Calculated properties

r2SCAN run on Y2AgZn4Ga3 in P-4m2 finished: volume per atom = 18.2 Å3/atom
PBEsol run on Cu2Ba2PAs in P-6m2, hexagonal finished: volume per atom = 23.6 Å3/atom
SevenNet-l3i5 (machine-learned potential) run on FeMo3Hf2 in R-3m, rhombohedral finished: volume per atom = 17.2 Å3/atom
PBEsol run on PdSn in Pnma, +1.5% uniaxial strain along [100] finished: volume per atom = 19.0 Å3/atom; vs expt.: unstrained PdSn (Pnma): volume = 18.74 Å³/atom (diffraction)
PET-MAD-S 1.6 (machine-learned potential) run on stannite Cu2ZnSiTe4 in I-42m finished: volume per atom = 26.7 Å3/atom
PET-OMat-S (machine-learned potential) run on Hf4ZnGaN2 in P-6m2 finished: volume per atom = 15.7 Å3/atom
HSE06 run on LaBaNO in R3m, rhombohedral, -0.8% (0001) biaxial strain finished: volume per atom = 19.5 Å3/atom
r2SCAN+D4 run on C9H8BrNO2 in P-1, triclinic finished: volume per atom = 10.3 Å3/atom; vs expt.: volume = 11.08 Å³/atom (296 K, diffraction)
r2SCAN run on PtFe2Mn3 in P3m1, trigonal (remark: not the ground state) finished: volume per atom = 14.3 Å3/atom
PET-OMat-S (machine-learned potential) run on NiSi2 in Fm-3m finished: volume per atom = 13.3 Å3/atom; vs expt.: volume = 13.17 Å³/atom (diffraction)
r2SCAN run on Al3As2Sb in P-3m1, trigonal finished: volume per atom = 19.9 Å3/atom
r2SCAN run on AlWO4 in C2/m, monoclinic, -1.2% (001) biaxial strain finished: volume per atom = 9.8 Å3/atom; vs expt.: unstrained AlWO4 (C2/m): volume = 9.78 Å³/atom (diffraction)
PET-MAD-S 1.6 (machine-learned potential) run on Al3Pd2Hf3 in P-62m, hexagonal, uniaxial strain ∥ [1-100]: -1% finished: volume per atom = 18.1 Å3/atom
SevenNet-0 (machine-learned potential) run on ZrSrSbPO8 in Cm, monoclinic finished: volume per atom = 15.8 Å3/atom
HSE06 run on Ta7Ni in Im-3m finished: volume per atom = 17.1 Å3/atom
r2SCAN run on ordered GaAs0.875Sb0.125 in R3, rhombohedral finished: volume per atom = 21.7 Å3/atom